Computed values

[DFT-r2SCAN] SiO2 (Ama2), P = 16 GPa: volume per atom = 11.0 Å^3/atom; vs measured: SiO2 (P3121) at ambient pressure: volume 12.62 Å³/atom (diffraction)
[optPBE-vdW] Ti2FeCo9 (P4/mmm): magnetic moment = 0.57 Bohr magnetons per atom
[PBEsol+DMFT] Ca3MnN3 (Cmcm) (remark: not the ground state): calculated E_gap = 0.00 eV
[DFT-HSE06] Hf3Ru3GeSi2 (P-62m): density of states within about 0.2 eV of the Fermi energy = 0.323 states/eV per atom